- orthorhombic RuIr4Cr (space group Amm2): MACE-MPA-0 (machine-learned potential) average volume per atom 14.0 A^3/atom
- hexagonal CsBrClF (space group P6_3mc): DFT-HSE06 average volume per atom 39.6 A^3/atom
- cubic CrRb3F6 (space group Fm-3m): DFT-r2SCAN average volume per atom 18.4 A^3/atom
- cubic V12AsP3 (space group Fm-3): SevenNet-0 (machine-learned potential) average volume per atom 12.8 A^3/atom
- monoclinic In5Al3Pd2Ce (space group Cm): DFT-PBEsol average volume per atom 20.6 A^3/atom
- orthorhombic CoZrGe (space group Pnma): DFT-r2SCAN average volume per atom 15.3 A^3/atom
- monoclinic Ca6Si2SO (space group C2/m): DFT-PBEsol average volume per atom 23.7 A^3/atom
- orthorhombic SnAlCuAg2 (space group Fmm2): r²SCAN+D3(BJ) average volume per atom 17.7 A^3/atom
- Nb2CSTe (space group P3m1): r²SCAN+D3(BJ) average volume per atom 17.6 A^3/atom
- cubic Mo5Ta3 (space group Im-3m): HSE12+SOC average volume per atom 16.2 A^3/atom
- cubic Sn2Ca6NF (space group Fm-3m): DFT (LDA) average volume per atom 21.7 A^3/atom
- ZrS2I2 (space group C2/m): r²SCAN+D3(BJ)-ATM average volume per atom 31.9 A^3/atom
- hexagonal Ca9TeSe2C9 (space group P-62m): DFT-PBEsol average volume per atom 19.0 A^3/atom
- tetragonal Ga2NiCo2IrMn2 (space group P-4m2): DFT-r2SCAN average volume per atom 12.4 A^3/atom
- orthorhombic BiIn2IrO8 (space group Cmmm): DFT-r2SCAN (remark: not the ground state) average volume per atom 12.7 A^3/atom
- cubic CdBa (space group Pm-3m): DFT-r2SCAN average volume per atom 37.9 A^3/atom
- Ni2AgIn2 (space group P3m1): DFT-PBEsol average volume per atom 16.6 A^3/atom
- monoclinic In4La3Mg2 (space group C2/m): DFT-PBEsol average volume per atom 27.4 A^3/atom
- tetragonal SrSiAs2 (space group I-42d): PET-OMAD-S (machine-learned potential) average volume per atom 24.8 A^3/atom
- triclinic NiSr2 (space group P-1): DFT-r2SCAN average volume per atom 37.6 A^3/atom
- monoclinic MoWSSe3 (space group Pm): r²SCAN+D3(BJ) average volume per atom 19.9 A^3/atom
- tetragonal AgF2 (space group I4/mcm): DFT-PBEsol average volume per atom 13.7 A^3/atom [experiment: AgF2 (Pbca): volume 13.80 Å³/atom (diffraction)]
- monoclinic Zn6HgCdTeSe7 (space group Cm): Stillinger-Weber (force field) average volume per atom 24.7 A^3/atom
- tetragonal ZnCaSrN2 (space group I4mm): DFT-PBEsol average volume per atom 17.2 A^3/atom
- tetragonal Ni8CoFe (space group P4/m): DFT-PBEsol average volume per atom 10.5 A^3/atom
- TaNb2W2Mo (space group Amm2): SevenNet-0 (machine-learned potential) average volume per atom 17.1 A^3/atom
- hexagonal Cd3Gd (space group P6_3/mmc): PET-OMat-S (machine-learned potential) average volume per atom 24.6 A^3/atom
- rhombohedral Ga6Ir2ZrHf3 (space group R3m): DFT-r2SCAN average volume per atom 16.5 A^3/atom
- WPtAu (space group P4/nmm): PET-MAD-S 1.6 (machine-learned potential) average volume per atom 16.3 A^3/atom
- Fe6PdPt (space group P4/mmm): MACE-MPA-0 (machine-learned potential) average volume per atom 13.0 A^3/atom
- monoclinic Ge3C5 (space group Cm): TPSS average volume per atom 10.7 A^3/atom
- Ca3PbGe2O8 (space group C2): SevenNet-0 (machine-learned potential) average volume per atom 15.0 A^3/atom